{"formula": "rock salt strontium oxide", "sg": "Fm-3m, No. 225", "xc": "DFT-PBEsol", "a-axis lattice constant [angstrom]": 5.123, "density ρ [g/cm³]": 5.119, "average nearest-neighbor distance ⟨dNN⟩ [angstrom]": 2.562, "average bond length from O to its 6 closest atoms [angstrom]": 2.562, "measured": "a = 5.16 Å (rocksalt, 298 K), density = 5.1 g/cm³ (cubic, 298 K)"}
{"formula": "aluminum nitride (AlN)", "case": "at p = 1.5 GPa", "xc": "DFT-PBEsol", "a-axis lattice constant [angstrom]": 3.107, "lattice parameter c [angstrom]": 4.970, "density ρ [g/cm³]": 3.277, "average nearest-neighbor distance ⟨dNN⟩ [angstrom]": 1.887, "minimum first-shell distance around Al [angstrom]": 1.887, "maximum first-shell bond length around aluminum [angstrom]": 1.899, "measured": "AlN (hcp, P63mc) at ambient pressure: a = 3.11, c = 4.975 Å; AlN (hexagonal, P63mc) at ambient pressure: density = 3.255 g/cm³ (298 K)"}
{"formula": "calcite CaCO3", "sg": "R-3c", "case": "+0.8% biaxial strain in the (0001) plane", "xc": "DFT-PBEsol", "a-axis lattice constant [angstrom]": 5.047, "lattice parameter c [angstrom]": 16.67, "density ρ [g/cm³]": 2.712, "average nearest-neighbor distance ⟨dNN⟩ [angstrom]": 1.508, "minimum first-shell distance around O [angstrom]": 1.295, "maximum first-shell bond length around oxygen [angstrom]": 1.295, "measured": "unstrained CaCO3 (R-3c): a = 4.987, c = 17.058 Å (diffraction); unstrained CaCO3 (calcite (Iceland spar), R-3c): density = 2.7 g/cm³ (290 K)"}
{"formula": "body-centered cubic rubidium", "case": "at p = 6 GPa", "xc": "DFT-PBEsol", "a-axis lattice constant [angstrom]": 4.469, "density ρ [g/cm³]": 3.180, "average nearest-neighbor distance ⟨dNN⟩ [angstrom]": 3.870, "minimum first-shell distance around Rb [angstrom]": 3.870, "maximum first-shell bond length around rubidium [angstrom]": 3.870, "dilatation ΔV/V [%]": -48.35, "measured": "Rb (Im-3m) at ambient pressure: a = 5.609 Å (77 K, diffraction); Rb (cubic, Im-3m) at ambient pressure: density = 1.53 g/cm³"}
{"formula": "antifluorite potassium sulfide", "case": "at p = 3 GPa", "xc": "DFT-PBEsol", "a-axis lattice constant [angstrom]": 7.041, "density ρ [g/cm³]": 2.098, "average nearest-neighbor distance ⟨dNN⟩ [angstrom]": 3.049, "minimum first-shell distance around K [angstrom]": 3.049, "maximum first-shell bond length around potassium [angstrom]": 3.049, "dilatation ΔV/V [%]": -10.68, "measured": "K2S (Fm-3m) at ambient pressure: density = 1805 kg/m³ (287 K); K2S (antifluorite, Fm-3m) at ambient pressure: a = 7.391 Å"}
{"formula": "FeAs2", "sg": "Pnnm", "case": "+1.5% uniaxial strain along [100]", "xc": "DFT-PBEsol", "a-axis lattice constant [angstrom]": 5.330, "length of lattice vector b [angstrom]": 5.895, "lattice parameter c [angstrom]": 2.828, "density ρ [g/cm³]": 7.688, "average nearest-neighbor distance ⟨dNN⟩ [angstrom]": 2.332, "minimum first-shell distance around As [angstrom]": 2.332, "measured": "FeAs2 (Pnnm): a = 5.291, b = 5.987, c = 2.88 Å (powder XRD, on the paper's own axes); unstrained FeAs2 (loellingite, Pnnm): density = 7.477 g/cm³ (X-ray density)"}
{"formula": "hcp cadmium", "case": "at p = 2 GPa", "xc": "DFT-PBEsol", "a-axis lattice constant [angstrom]": 2.985, "lattice parameter c [angstrom]": 5.226, "density ρ [g/cm³]": 9.257, "average nearest-neighbor distance ⟨dNN⟩ [angstrom]": 2.985, "minimum first-shell distance around Cd [angstrom]": 2.985, "maximum first-shell bond length around cadmium [angstrom]": 3.130, "measured": "Cd (P63/mmc) at ambient pressure: a = 2.98 Å; Cd (distorted hexagonal, P63/mmc) at ambient pressure: density = 8.65 g/cm³"}
{"formula": "lithium nitrate (LiNO3)", "sg": "R-3c, No. 167", "xc": "DFT-PBEsol", "a-axis lattice constant [angstrom]": 4.688, "lattice parameter c [angstrom]": 14.89, "density ρ [g/cm³]": 2.424, "average nearest-neighbor distance ⟨dNN⟩ [angstrom]": 1.435, "measured": "a = 4.692, c = 15.215 Å (single crystal, single-crystal X-ray diffraction), density = 2.38 g/cm³ (298 K)"}
{"formula": "BN", "sg": "F-43m", "case": "-1% biaxial strain in the (111) plane", "xc": "DFT-PBEsol", "a-axis lattice constant [angstrom]": 3.585, "density ρ [g/cm³]": 3.578, "average nearest-neighbor distance ⟨dNN⟩ [angstrom]": 1.549, "minimum first-shell distance around B [angstrom]": 1.549, "maximum first-shell bond length around boron [angstrom]": 1.563, "strain component in the direction normal to (111) [%]": 0.160, "measured": "BN (zinc blende, F-43m): a = 3.615 Å (high-pressure form); unstrained BN (cubic, F-43m): density = 3.48 g/cm³ (theoretical full density)"}
{"formula": "α-potassium bifluoride", "xc": "DFT-PBEsol", "a-axis lattice constant [angstrom]": 5.616, "lattice parameter c [angstrom]": 6.733, "density ρ [g/cm³]": 2.443, "average nearest-neighbor distance ⟨dNN⟩ [angstrom]": 1.544, "minimum first-shell distance around K [angstrom]": 2.735, "maximum first-shell bond length around potassium [angstrom]": 2.735, "measured": "a = 5.668, c = 6.801 Å (X-ray diffraction), density = 2.37 g/cm³"}
{"formula": "antifluorite lithium oxide", "case": "at p = 2 GPa", "xc": "DFT-PBEsol", "a-axis lattice constant [angstrom]": 4.551, "density ρ [g/cm³]": 2.106, "average nearest-neighbor distance ⟨dNN⟩ [angstrom]": 1.971, "minimum first-shell distance around Li [angstrom]": 1.971, "maximum first-shell bond length around lithium [angstrom]": 1.971, "dilatation ΔV/V [%]": -2.242, "measured": "Li2O (fluorite, Fm-3m) at ambient pressure: a = 4.61 Å, density = 2.01 g/cm³ (X-ray)"}
{"formula": "Zr2Ni", "sg": "I4/mcm, No. 140", "case": "at p = 3 GPa", "xc": "DFT-PBEsol", "a-axis lattice constant [angstrom]": 6.382, "lattice parameter c [angstrom]": 5.097, "density ρ [g/cm³]": 7.716, "average nearest-neighbor distance ⟨dNN⟩ [angstrom]": 2.655, "minimum first-shell distance around Ni [angstrom]": 2.548, "maximum first-shell bond length around nickel [angstrom]": 2.708, "measured": "Zr2Ni (I4/mcm) at ambient pressure: density = 7.234 g/cm³ (single crystal, 293 K); Zr2Ni (I4/mcm) at ambient pressure: a = 6.477, c = 5.241 Å"}
{"formula": "Al2PAs", "sg": "P-4m2, No. 115", "case": "+3% biaxial strain parallel to (001)", "xc": "DFT-PBEsol", "a-axis lattice constant [angstrom]": 4.059, "lattice parameter c [angstrom]": 5.392, "density ρ [g/cm³]": 2.988, "average nearest-neighbor distance ⟨dNN⟩ [angstrom]": 2.423, "minimum first-shell distance around P [angstrom]": 2.409, "maximum first-shell bond length around phosphorus [angstrom]": 2.409}
{"formula": "Al3P2As", "sg": "P3m1, No. 156", "xc": "DFT-PBEsol", "a-axis lattice constant [angstrom]": 3.917, "lattice parameter c [angstrom]": 9.599, "density ρ [g/cm³]": 2.836, "average nearest-neighbor distance ⟨dNN⟩ [angstrom]": 2.382}
{"formula": "greenockite (cadmium sulfide)", "case": "at p = 1 GPa", "xc": "DFT-PBEsol", "a-axis lattice constant [angstrom]": 4.109, "lattice parameter c [angstrom]": 6.688, "density ρ [g/cm³]": 4.906, "average nearest-neighbor distance ⟨dNN⟩ [angstrom]": 2.512, "minimum first-shell distance around S [angstrom]": 2.512, "maximum first-shell bond length around sulfur [angstrom]": 2.518, "measured": "CdS (hexagonal, P63mc) at ambient pressure: density = 4.82 g/cm³ (298 K); CdS (wurtzite, P63mc) at ambient pressure: a = 4.135, c = 6.749 Å (298 K)"}
{"formula": "coloradoite (mercury telluride)", "xc": "DFT-PBEsol", "a-axis lattice constant [angstrom]": 6.518, "density ρ [g/cm³]": 7.873, "average nearest-neighbor distance ⟨dNN⟩ [angstrom]": 2.822, "average bond length from Hg to its 4 closest atoms [angstrom]": 2.822, "measured": "a = 6.462 Å, density = 8.21 g/cm³ (zincblende)"}
{"formula": "HfTiC", "sg": "R3m", "xc": "DFT-PBEsol", "a-axis lattice constant [angstrom]": 3.166, "lattice parameter c [angstrom]": 14.90, "density ρ [g/cm³]": 9.181, "average nearest-neighbor distance ⟨dNN⟩ [angstrom]": 2.156}
{"formula": "KBi2", "sg": "Fd-3m, No. 227", "xc": "DFT-PBEsol", "a-axis lattice constant [angstrom]": 9.406, "density ρ [g/cm³]": 7.296, "average nearest-neighbor distance ⟨dNN⟩ [angstrom]": 3.517, "measured": "a = 9.5 Å (C15 (Cu2Mg type))"}
{"formula": "rock-salt NbC", "sg": "Fm-3m", "case": "at 2 GPa", "xc": "DFT-PBEsol", "a-axis lattice constant [angstrom]": 4.439, "density ρ [g/cm³]": 7.967, "average nearest-neighbor distance ⟨dNN⟩ [angstrom]": 2.220, "minimum first-shell distance around C [angstrom]": 2.220, "maximum first-shell bond length around carbon [angstrom]": 2.220, "dilatation ΔV/V [%]": -0.615, "measured": "NbC (NaCl type, Fm-3m) at ambient pressure: a = 4.471 Å (powder, 301 K, X-ray diffraction); NbC (face-centred cubic, Fm-3m) at ambient pressure: density = 7.82 g/cm³"}
{"formula": "C15 SrRh2", "xc": "DFT-PBEsol", "a-axis lattice constant [angstrom]": 7.623, "density ρ [g/cm³]": 8.801, "average nearest-neighbor distance ⟨dNN⟩ [angstrom]": 2.850, "measured": "a = 7.706 Å (C15), density = 8.605 g/cm³ (Cu2Mg type (C15))"}
{"formula": "B3N2As", "sg": "I-4m2, No. 119", "xc": "DFT-PBEsol", "a-axis lattice constant [angstrom]": 2.830, "lattice parameter c [angstrom]": 12.13, "density ρ [g/cm³]": 4.627, "average nearest-neighbor distance ⟨dNN⟩ [angstrom]": 1.698, "minimum first-shell distance around As [angstrom]": 1.950, "maximum first-shell bond length around arsenic [angstrom]": 1.950}
{"formula": "vacancy-ordered double perovskite rubidium hexachlorostannate", "sg": "Fm-3m, No. 225", "case": "at p = 1 GPa", "xc": "DFT-r2SCAN", "a-axis lattice constant [angstrom]": 9.969, "density ρ [g/cm³]": 3.368, "average nearest-neighbor distance ⟨dNN⟩ [angstrom]": 2.681, "minimum first-shell distance around Rb [angstrom]": 3.525, "maximum first-shell bond length around rubidium [angstrom]": 3.525, "dilatation ΔV/V [%]": -5.408, "measured": "Rb2SnCl6 (K2PtCl6 type (J11), Fm-3m) at ambient pressure: a = 10.12 Å"}
{"formula": "α-molybdenum diboride", "sg": "P6/mmm, No. 191", "xc": "DFT-PBEsol", "a-axis lattice constant [angstrom]": 3.017, "lattice parameter c [angstrom]": 3.282, "density ρ [g/cm³]": 7.546, "average nearest-neighbor distance ⟨dNN⟩ [angstrom]": 1.959, "minimum first-shell distance around Mo [angstrom]": 2.393, "maximum first-shell bond length around molybdenum [angstrom]": 2.393, "measured": "a = 3.06, c = 3.12 Å (C32), density = 7.8 g/cm³ (hexagonal)"}
{"formula": "chalcopyrite copper indium telluride", "case": "at p = 3 GPa", "xc": "DFT-PBEsol", "a-axis lattice constant [angstrom]": 6.080, "lattice parameter c [angstrom]": 12.17, "density ρ [g/cm³]": 6.400, "average nearest-neighbor distance ⟨dNN⟩ [angstrom]": 2.574, "minimum first-shell distance around Cu [angstrom]": 2.509, "maximum first-shell bond length around copper [angstrom]": 2.509, "measured": "CuInTe2 (I-42d) at ambient pressure: a = 6.179, c = 12.36 Å; CuInTe2 (chalcopyrite, I-42d) at ambient pressure: density = 6.02 g/cm³"}